Simulation summary

With GGA-PBEsol, we obtain for orthorhombic AgAuS [Fddd] (+1.2% biaxial strain in the (001) plane) a longest distance from S to its first shell of neighbours of 2.307 Å and a strain normal to the (001) plane of -2.039 %.
With GGA-PBEsol, we obtain for monoclinic TaVSe5 [Pm] (on the lattice of TaNbSe5) a magnetic moment of 0.26 μB per atom.
With r²SCAN, we obtain for a freestanding sheet of C (remark: doubtful) a work function of 4.27 eV.
Calculations on hexagonal KCoNiIn9 [P-6m2] (+2.4% biaxial strain in the (10-10) plane, other dimensions held) with GGA-PBE (remark: doubtful: the k-mesh, or the interpolation on it, may be too coarse) yield a density of states within about 0.4 eV of the Fermi level of 0.360 states/eV per atom.
Calculations on zincblende ZnSe with PBE0@PBE yield a calculated band gap of 3.10 eV. Experimentally, it has a band gap of 2.67 eV (zincblende).
With PET-OMAD-S (machine-learned potential), we obtain for orthorhombic AlTaO4 [Cmmm] a volume of 10.3 Å³ per atom. Experimentally, AlTaO4 (C2/m) has a volume of 11.73 Å³/atom (diffraction).
Calculations on tetragonal YScGaN3 [I4mm] (on the lattice of YScInN3) with GGA-PBE yield a mean distance to the nearest neighbour of 2.162 Å and a mean distance from the Ga site to its 6 nearest neighbours of 2.381 Å.
Calculations on orthorhombic GeSiSb2Cl2 [Pmm2] with r2SCAN+D3(BJ) yield a volume of 29.6 Å³ per atom.
Calculations on triclinic InGa2B3As2P4 [P1] with GGA-PBEsol yield a density of 4.533 g/cm³, a mean distance to the nearest neighbour of 2.108 Å, a lattice constant a of 6.248 Å, a lattice constant b of 6.254 Å, a lattice constant c of 6.404 Å and a mean distance from the B site to its 4 nearest neighbours of 2.126 Å.
With GGA-PBEsol, we obtain for tetragonal ScGaP2O8 [P-4] (-2% biaxial strain in the (001) plane) an electron effective mass of 0.70 electron masses.
Calculations on tetragonal Ba2ZrSnO6 [P4/mmm] (+1% uniaxial strain along [110]) with GGA-PBEsol yield a mean transverse strain of -0.225 %.
With HSE06@PBE, we obtain for hexagonal AlPO4 [P6_3mc] (+2.4% biaxial strain in the (0001) plane) a calculated band gap of 6.90 eV. Experimentally, unstrained AlPO4 (phase not stated) has an optical gap of 8.1 eV.
Calculations on monoclinic NaV3Ni2O8 [Cm] with PBE+U yield a lattice constant a of 10.55 Å, a lattice constant b of 5.903 Å, a lattice constant c of 6.149 Å and a β of the conventional cell of 124.4 °.
Calculations on a freestanding sheet of As2Se3 (-1.2% uniaxial strain along a shortest lattice vector) with GGA-PBEsol yield an electron affinity of 4.30 eV.
Calculations on tetragonal CoAl3 [P4_2/mnm] with GGA-PBE yield a density of 3.772 g/cm³, a mean distance to the nearest neighbour of 2.366 Å, a lattice constant a of 6.266 Å, a lattice constant c of 6.275 Å and a mean distance from the Al site to its first shell of neighbours of 2.639 Å.
With PBE+D3(BJ), we obtain for rhombohedral MoReS4 [R3m] (at 3 GPa) a calculated band gap of 0.00 eV.